Compound	Symmetry	Case	Method	Remark	Result	experiment
Ni1 Si1	Pmmn	-	LDA	-	cell volume per atom 11.1 Å³ per atom	Ni1 Si1 (Pnma): volume = 12.10 Å³/atom (diffraction)
Al1 Ca1 In1 Te4	P4/nbm	-	r2SCAN	-	cell volume per atom 33.9 Å³ per atom	-
B1 Mg1 Pt1 Rh2	P4/mmm	-	PBEsol	-	bulk modulus 199 GPa	-
TlAlPAs	R3m	-	MS1	-	calculated band gap Eg 0.31 eV	-
B1 W2	I4/mcm	-0.75% (110) biaxial strain	r2SCAN	-	cell volume per atom 12.1 Å³ per atom	unstrained B1 W2 (I4/mcm): volume = 12.26 Å³/atom (diffraction)
SrLaAg2Sn2	P-3m1	-	PBEsol	-	formation energy per atom -0.60 eV per atom	-
CdHg3Zn4S8	P3m1	-	r2SCAN	doubtful	average κL at 300 K 1.102 W/m·K; κL (⊥ c, 300 K) 1.400 W/m·K; c-axis phonon thermal conductivity κph at T = 300 K 0.508 W/m·K; average κL at 300 K (isotopically pure) 1.120 W/m·K	-
Al2 N1 P1	P4/mmm	-	r2SCAN	-	DOS within ~0.4 eV of EF 0.141 states/eV per atom; highest zone-center phonon frequency of the computed cell 551.9 cm⁻¹	-
Zr2SnS2Se4	P3m1	-	HSE06+D3(BJ)	-	calculated band gap Eg 0.74 eV	-
Mo1 O8 V2	Cmm2	-	PBEsol	without LO-TO splitting	highest phonon wavenumber at q = 0 (without LO–TO splitting) 970 cm⁻¹	-
Ge2 Si2 Ta1 V1	Amm2	-	PBEsol+DMFT	-	largest persistent d-electron local moment in the paramagnet 0.198 μ_B; largest instantaneous d-shell magnetic moment 1.886 μ_B; ratio of the quasiparticle effective mass to the band mass 1.152	-
Hg3 Mg1 S3 Te1	Pmn21	-	r2SCAN-L	doubtful: it includes the strain energy of another functional's geometry	formation energy per atom -0.45 eV per atom	-
cubic Hf3N4	I-43d	uniaxially strained by +3% along [110]	PET-MAD-S 1.6 (machine-learned potential)	-	cell volume per atom 10.9 Å³ per atom	unstrained Hf3N4 (I-43d): volume = 10.75 Å³/atom (diffraction)
Hf1 O8 Ru2 Ti1	Cmmm	-	PET-OMAD-S (machine-learned potential)	-	bulk modulus 233 GPa	-
Y3Zn2Si	P4/mmm	-	HSE06	-	calculated band gap Eg 0.00 eV	-
Ga2 Mg1 Sr1 Zn1	I-4m2	+0.75% (110) biaxial strain	PET-MAD-S 1.6 (machine-learned potential)	without LO-TO splitting	highest phonon wavenumber at q = 0 (without LO–TO splitting) 242 cm⁻¹	-
P2 Sc1 V2 Zr1	I4mm	-	OFR2	-	formation energy per atom -1.15 eV per atom	-
Pb4 S1 Se2 Te1	P-4m2	-	PET-OMat-S (machine-learned potential)	-	formation energy per atom -0.36 eV per atom	-
Se2 Te1 Zn3	Imm2	-	HLE16	-	calculated band gap Eg 2.14 eV	-
Cu2 Ge1 Pr2 Sn1	P-6m2	-	PBEsol+SOC	-	DOS within ~0.2 eV of EF 2.615 states/eV per atom; largest single-site spin moment (m_max) 1.904 μ_B; largest single-atom μ_orb (magnitude) 1.697 μ_B	-
Tl2PbGeBr6	R3	-	PBEsol	-	mh* (harmonic average over directions) 0.233 mₑ; VRH shear modulus G 6.02 GPa; modulus of elasticity (Hill average) 16.61 GPa; elastic modulus C11 32.75 GPa; elastic modulus C12 22.08 GPa	-
Mg1 Te1	R3m	-	r2SCAN	-	lattice constant a 4.573 Å; c lattice constant 33.56 Å; volumetric mass density 3.736 g/cm3; mean nearest-neighbour (NN) spacing 2.798 Å; min. Te–1NN distance 2.796 Å; longest Te bond length in the first coordination shell 2.802 Å	Mg1 Te1 (wurtzite, P63mc): density = 3.85 g/cm³
CsRbLu2O4	P-6m2	-	r2SCAN	-	lowest zone-centre optic mode frequency (negative when imaginary) 37.56 cm⁻¹; average electronic part of the relative permittivity 3.749; static refractive index n(0) averaged over directions 1.936; birefringence (ne − no) -0.076	-
WNbCSi	Pmm2	on the lattice of WMoCSi	LDA+SOC	-	DOS within ~0.2 eV of EF 0.575 states/eV per atom; avg. Fermi velocity vF 3.462 10⁵ m/s	-
NbPd2Al	P4/mmm	-	HISS	-	DOS within ~0.2 eV of EF 0.441 states/eV per atom; avg. Fermi velocity vF 6.061 10⁵ m/s; VRH shear modulus G 73.66 GPa; modulus of elasticity (Hill average) 196.1 GPa; elastic modulus C11 270.4 GPa; elastic modulus C12 134.1 GPa	-
Te2 Ti1	Fd-3m	-	PET-OMAD-S (machine-learned potential)	-	formation energy per atom -0.68 eV per atom	Te2 Ti1 (P-3m1): formation enthalpy = -50.9 kcal/mol
YCo3B2	P6/mmm	at 20 GPa	WC	-	DOS within ~0.2 eV of EF 0.488 states/eV per atom	-
Ba2 O6 Se1 Zn1	Fm-3m	-1.2% (001) biaxial strain	PET-MAD-S 1.6+D3(BJ) (machine-learned potential)	-	cell volume per atom 12.4 Å³ per atom	-
Sc2RhNi	P4/mmm	on the lattice of Sc2RhPd	PBEsol	-	DOS within ~0.2 eV of EF 0.516 states/eV per atom; avg. Fermi velocity vF 5.020 10⁵ m/s	-
Rb4HCl3	Cmmm	at 6 GPa	r2SCAN	-	average electronic part of the relative permittivity 2.565; static refractive index n(0) averaged over directions 1.601	-
Al3 As4 In2 Sb1	Cm	-	r2SCAN	-	lowest zone-centre optic mode frequency (negative when imaginary) 52.66 cm⁻¹	-
ordered Mg0.5Hg0.5O	R-3m	-	TM	-	calculated band gap Eg 1.94 eV	-